Simulation summary

When half-Heusler LaPdBi is calculated with PBE, the volume is 28.1 Å³/atom.
We ran r2SCAN on Sr$_2$ReO$_5$ (space group C2/m, #12) and found that its volume is 13.4 Å³/atom.
We ran r2SCAN+rVV10 on NaAu$_2$P$_3$ (space group C2/c, #15) and found that its volume is 19.4 Å³/atom.
When BaFe$_2$S$_4$ (space group I422, #97) is calculated with r2SCAN, the volume is 24.8 Å³/atom.
We ran r2SCAN+rVV10 on AgSbP$_2$S$_6$ (space group P$\bar{3}$1c, #163) and found that its volume is 22.5 Å³/atom.
Experimentally, Rb2CrF6 (Fm-3m) has a volume of 17.20 Å³/atom (diffraction). We ran PBE on Rb$_2$CrF$_6$ (space group Fm$\bar{3}$m, #225) and found that its volume is 18.6 Å³/atom.
We ran r2SCAN+rVV10 on Tl3SrInTe3 (space group Fmm2) and found that its volume is 32.9 Å³/atom.
We ran r2SCAN+rVV10 on Ba$_2$NBr (space group P$\bar{3}$m1, #164) and found that its volume is 28.0 Å³/atom.
As measured, BaAgP (P63/mmc) has a volume of 25.76 Å³/atom (diffraction). When BaAgP (space group P63/mmc) is calculated with HSEsol, the volume is 25.2 Å³/atom.
When LuAlB$_2$O$_6$ (space group C2/c, #15) is calculated with r2SCAN, the volume is 8.4 Å³/atom.
We ran r2SCAN on CrSeCl (space group Pmmn, #59) and found that its volume is 22.6 Å³/atom.
When SrRhH$_8$ (space group I4mm, #107) is calculated with r2SCAN, the volume is 9.6 Å³/atom.
When Ta$_3$Si$_5$P (space group C2, #5) is calculated with r2SCAN, the volume is 14.3 Å³/atom.
Experimentally, LiBeH3 (Pnma) has a volume of 6.30 Å³/atom (diffraction). We ran r2SCAN on LiBeH3 (space group P-1) and found that its volume is 9.4 Å³/atom.
When Cu2HgSnTe4 (space group I-4) is calculated with r2SCAN, the volume is 30.2 Å³/atom.
When Cs$_3$Sb$_7$ (space group P2$_1$/m, #11) is calculated with r2SCAN, the volume is 50.4 Å³/atom.
When CrSbO3 (space group R-3) is calculated with r2SCAN, the volume is 15.4 Å³/atom.
When Lu$_3$Cu$_4$Si$_4$ (space group Immm, #71) is calculated with r2SCAN, the volume is 15.8 Å³/atom.
Measurements on VF3 (R-3c) find a volume of 12.95 Å³/atom (diffraction). When VF3 (space group Cmcm) is calculated with r2SCAN+U, the volume is 14.8 Å³/atom.
We ran r2SCAN+U on colquiriite-type LiCaCrF$_6$ and found that its volume is 12.2 Å³/atom.
We ran r2SCAN on MnFeO$_2$(OH)$_2$ (space group P2$_1$, #4) and found that its volume is 8.3 Å³/atom.
We ran r2SCAN+rVV10 on CsLa2CuSe6 (space group C2/m) and found that its volume is 29.4 Å³/atom.
When Ba$_3$IrSi$_3$N$_3$ (space group P6$_3$/m, #176) is calculated with LDA, the volume is 25.5 Å³/atom.
Measurements on SmBi2O4I (P4/mmm) find a volume of 18.60 Å³/atom (diffraction). We ran PBE on SmBi$_2$O$_4$I (space group P4/mmm, #123) and found that its volume is 19.4 Å³/atom.
We ran LAK on Li$_7$P$_5$ (space group P$\bar{4}$3m, #215) and found that its volume is 16.1 Å³/atom.
When PbLaO$_2$Cl (space group P4/nmm, #129) is calculated with r2SCANh, the volume is 20.2 Å³/atom.
As measured, CdCN2 (R-3m) has a volume of 13.10 Å³/atom (diffraction). When cadmium carbodiimide (space group R$\bar{3}$m, #166) is calculated with HSEsol, the volume is 12.9 Å³/atom.
When K2GeF6 (P-3m1) is measured, the volume is 14.13 Å³/atom (diffraction). We ran r2SCAN on potassium germanium fluoride (space group Fm$\bar{3}$m, #225) and found that its volume is 15.1 Å³/atom.
We ran r2SCAN+rVV10 on ZrH$_2$Si$_2$O$_5$ (space group C2, #5) and found that its volume is 15.7 Å³/atom.
We ran r2SCAN on TlCuSe (space group P4/nmm, #129) and found that its volume is 23.2 Å³/atom.
We ran r2SCAN+U+rVV10 on MgSn(OH)$_6$ (space group R3, #146) and found that its volume is 8.2 Å³/atom.
When HfTiRh$_2$Sb$_2$ (space group I$\bar{4}$2d, #122) is calculated with r2SCAN, the volume is 19.8 Å³/atom.